full-Heusler Co2MnAl: calculated and measured properties

### Net moment
| source | value | notes |
|---|---|---|
| HSE12 | 1.888 μB/atom | calculated |
| optB88-vdW+SOC | 1 μB/atom | calculated |
| MGGAC | 1.034 μB/atom | calculated |
| r²SCAN-L | 1.008 μB/atom | calculated |
| LDA | 1.003 μB/atom | calculated |
| GGA-PBE | 1.005 μB/atom | calculated |
| optB88-vdW | 1.001 μB/atom | calculated |
| PBEsol+SOC | 1.005 μB/atom | calculated |
| WC | 1.006 μB/atom | calculated |
| BEEF-vdW | 1.005 μB/atom | calculated |
| r²SCAN | 1.035 μB/atom | calculated |
| HSE | 1.821 μB/atom | calculated |
| TASK | 1.27 μB/atom | calculated |
| GGA-PBEsol | 1.003 μB/atom | calculated |
| experiment | 0.99 μB | saturation moment per atom, polycrystal, 5 K, SQUID magnetometry |
| experiment | 1 μB | saturation moment per atom |
| experiment | 1.018 μB | saturation moment per atom |
| experiment | 1.01 μB | saturation moment per atom, L2_1 Heusler |

### Lattice constant a
| source | value | notes |
|---|---|---|
| GGA-PBEsol | 5.624 Å | calculated |
| r²SCAN | 5.661 Å | calculated |
| experiment | 5.756 Å | - |
| experiment | 5.765 Å | polycrystal, 295 K, X-ray diffraction |